{"formula": "rock salt LaSb", "xc": "DFT-PBE", "density of states within about 0.2 eV of the Fermi energy [states/eV per atom]": 0.133, "GH [GPa]": 29.24, "VRH Young's modulus [GPa]": 73.91, "C11 [GPa]": 126.7, "C12 [GPa]": 14.92, "C44 [GPa]": 18.36}
{"formula": "2H-VSe2", "xc": "r2SCAN+rVV10", "density of states within about 0.2 eV of the Fermi energy [states/eV per atom]": 0.123, "near-EF spin polarization [%]": -20.41, "largest local spin magnetic moment μ_spin [Bohr magnetons]": 1.082}
{"formula": "PtNi3Ge2Si2", "sg": "P4mm, #99", "case": "ε_biax = -3% in the (001) plane, all other strains zero", "xc": "DFT-PBE", "density of states within about 0.2 eV of the Fermi energy [states/eV per atom]": 0.312, "energy difference ΔE with respect to the unstrained lattice [meV atom⁻¹]": 27.33, "average in-plane stress (σxx + σyy)/2 (tensile > 0) [GPa]": -11.60}
{"formula": "WMoN2", "sg": "P-3m1, #164", "xc": "DFT-PBE", "density of states within about 0.2 eV of the Fermi energy [states/eV per atom]": 0.432, "⟨vF⟩ [10⁵ m/s]": 7.435}
{"formula": "Heusler MnCo2Ga", "sg": "Fm-3m", "xc": "revPBE", "density of states within about 0.2 eV of the Fermi energy [states/eV per atom]": 0.535, "⟨vF⟩ [10⁵ m/s]": 1.970, "near-EF spin polarization [%]": 74.48, "largest local spin magnetic moment μ_spin [Bohr magnetons]": 2.633, "observed": "ordered moment 3 μB (L21, for Mn)"}
{"formula": "NbWMoS6", "sg": "Cm", "case": "+1% biaxial strain in the (100) plane", "xc": "optB88-vdW", "density of states within about 0.2 eV of the Fermi energy [states/eV per atom]": 0.339, "energy difference ΔE with respect to the unstrained lattice [meV atom⁻¹]": 1.356, "average in-plane stress (σxx + σyy)/2 (tensile > 0) [GPa]": 1.149}
{"formula": "Co3Pt2Ni3", "sg": "P4mm, #99", "xc": "DFT-PBE", "density of states within about 0.2 eV of the Fermi energy [states/eV per atom]": 1.132, "near-EF spin polarization [%]": -59.34, "largest local spin magnetic moment μ_spin [Bohr magnetons]": 1.812}
{"formula": "FeBN2", "sg": "P-3m1", "xc": "DFT (LDA)", "density of states within about 0.2 eV of the Fermi energy [states/eV per atom]": 0.407}
{"formula": "B1 FeO", "case": "uniaxial strain ε = +1.5% along [111]", "xc": "DFT-PBEsol", "density of states within about 0.2 eV of the Fermi energy [states/eV per atom]": 0.647, "⟨vF⟩ [10⁵ m/s]": 3.015, "near-EF spin polarization [%]": -93.29, "largest local spin magnetic moment μ_spin [Bohr magnetons]": 3.604, "energy difference ΔE with respect to the unstrained lattice [meV atom⁻¹]": 0.686, "uniaxial normal stress (compression negative) [GPa]": 1.538, "observed": "FeO (Fm-3m): ordered moment 4.03 μB (for Fe, for the composition Fe₀.₉₉O, at 8 K, by neutron diffraction, on a powder)"}
{"formula": "NbO", "sg": "Pm-3m, #221", "xc": "DFT-PBEsol", "density of states within about 0.2 eV of the Fermi energy [states/eV per atom]": 0.385}
{"formula": "Ag5CuIn2", "sg": "Pmm2", "case": "+1% uniaxial strain along [010]", "xc": "DFT-PBE", "density of states within about 0.2 eV of the Fermi energy [states/eV per atom]": 0.341, "energy difference ΔE with respect to the unstrained lattice [meV atom⁻¹]": 0.517, "uniaxial normal stress (compression negative) [GPa]": 0.601}
{"formula": "Zr4HfN5", "sg": "R-3m", "xc": "WC", "density of states within about 0.2 eV of the Fermi energy [states/eV per atom]": 0.325}
{"formula": "Sn6PbSi3", "sg": "Cm, #8", "xc": "DFT-r2SCAN", "density of states within about 0.2 eV of the Fermi energy [states/eV per atom]": 0.018}
{"formula": "AgIn", "sg": "Pm-3m, #221", "xc": "PBE+D3", "density of states within about 0.2 eV of the Fermi energy [states/eV per atom]": 0.394, "⟨vF⟩ [10⁵ m/s]": 12.13}
{"formula": "Li2ZrMoO4", "sg": "P-6m2, #187", "case": "(0001)-plane biaxial strain: -3%", "xc": "DFT-PBEsol", "density of states within about 0.2 eV of the Fermi energy [states/eV per atom]": 0.559, "energy difference ΔE with respect to the unstrained lattice [meV atom⁻¹]": 20.04}
{"formula": "Te", "sg": "Pm-3m, #221", "xc": "PBE+D3(BJ)", "density of states within about 0.2 eV of the Fermi energy [states/eV per atom]": 0.527, "⟨vF⟩ [10⁵ m/s]": 16.20}
{"formula": "SrAl2Si2", "sg": "P-3m1, #164", "xc": "DFT-r2SCAN", "density of states within about 0.2 eV of the Fermi energy [states/eV per atom]": 0.085}
{"formula": "LiMgPdAu", "sg": "F-43m", "xc": "DFT-r2SCAN", "density of states within about 0.2 eV of the Fermi energy [states/eV per atom]": 0.313, "⟨vF⟩ [10⁵ m/s]": 8.833}
{"formula": "Au2Bi", "sg": "P63/mmc, #194", "case": "under an applied pressure of 0.5 GPa", "xc": "WC", "density of states within about 0.2 eV of the Fermi energy [states/eV per atom]": 0.367}
{"formula": "B2 ZrRu", "sg": "Pm-3m", "xc": "DFT-PBEsol", "density of states within about 0.2 eV of the Fermi energy [states/eV per atom]": 0.311, "⟨vF⟩ [10⁵ m/s]": 6.927, "free-carrier plasma energy averaged over all directions [eV]": 4.967, "product of resistivity and electron mean free path, averaged over directions [10⁻¹⁶ Ω m²]": 15.71}
{"formula": "FeCoNi2", "sg": "Pmma", "xc": "revPBE", "density of states within about 0.2 eV of the Fermi energy [states/eV per atom]": 0.773, "near-EF spin polarization [%]": -61.08, "largest local spin magnetic moment μ_spin [Bohr magnetons]": 2.788}
{"formula": "MnP-type NiSi", "sg": "Pnma", "case": "+1% uniaxial strain along [010]", "xc": "DFT-r2SCAN", "density of states within about 0.2 eV of the Fermi energy [states/eV per atom]": 0.228}
{"formula": "PdAg3Au2Sn2", "sg": "Pm, #6", "case": "(010)-plane biaxial strain: +0.5%", "xc": "DFT (LDA)", "density of states within about 0.2 eV of the Fermi energy [states/eV per atom]": 0.300}
{"formula": "NbV2In", "sg": "Ama2, #40", "case": "(001)-plane biaxial strain: -0.75%", "xc": "DFT-PBE", "density of states within about 0.2 eV of the Fermi energy [states/eV per atom]": 1.236, "energy difference ΔE with respect to the unstrained lattice [meV atom⁻¹]": 1.102, "average in-plane stress (σxx + σyy)/2 (tensile > 0) [GPa]": -1.631}
{"formula": "TaNb3N4", "sg": "Pmm2, #25", "case": "(001)-plane biaxial strain: -0.5%", "xc": "AM05", "density of states within about 0.2 eV of the Fermi energy [states/eV per atom]": 0.194}
{"formula": "LiAg2Al", "sg": "Fm-3m, #225", "xc": "DFT-PBEsol", "density of states within about 0.2 eV of the Fermi energy [states/eV per atom]": 0.268, "⟨vF⟩ [10⁵ m/s]": 12.22, "GH [GPa]": 37.55, "VRH Young's modulus [GPa]": 98.37, "C11 [GPa]": 108.7, "C12 [GPa]": 74.91}
{"formula": "Fe7Co", "sg": "Cmmm, #65", "xc": "DFT-r2SCAN", "density of states within about 0.2 eV of the Fermi energy [states/eV per atom]": 0.633, "near-EF spin polarization [%]": -59.90, "largest local spin magnetic moment μ_spin [Bohr magnetons]": 2.813}
{"formula": "Mo4SSeTe6", "case": "free-standing 2D crystal, ε_biax = -1.5% in plane", "xc": "DFT-r2SCAN", "density of states within about 0.2 eV of the Fermi energy [states/eV per atom]": 0.258}
{"formula": "SnPtS2Te2", "sg": "P2/m, #10", "case": "ε_biax = +1.5% in the (001) plane, all other strains zero", "xc": "DFT-PBEsol", "density of states within about 0.2 eV of the Fermi energy [states/eV per atom]": 0.224, "energy difference ΔE with respect to the unstrained lattice [meV atom⁻¹]": 2.852, "average in-plane stress (σxx + σyy)/2 (tensile > 0) [GPa]": 1.384}
{"formula": "AuCu3-type ScIn3", "sg": "Pm-3m", "xc": "LDA+U", "remark": "doubtful", "density of states within about 0.2 eV of the Fermi energy [states/eV per atom]": 0.506, "⟨vF⟩ [10⁵ m/s]": 5.719}
{"formula": "MoAs", "sg": "P63/mmc", "xc": "DFT-PBEsol", "density of states within about 0.2 eV of the Fermi energy [states/eV per atom]": 0.483}
{"formula": "TaW2Mo3", "sg": "Pm, #6", "case": "+1.5% strain along the [100] axis, no transverse cell relaxation", "xc": "DFT-PBEsol", "density of states within about 0.2 eV of the Fermi energy [states/eV per atom]": 0.449, "energy difference ΔE with respect to the unstrained lattice [meV atom⁻¹]": 4.368, "uniaxial normal stress (compression negative) [GPa]": 6.084}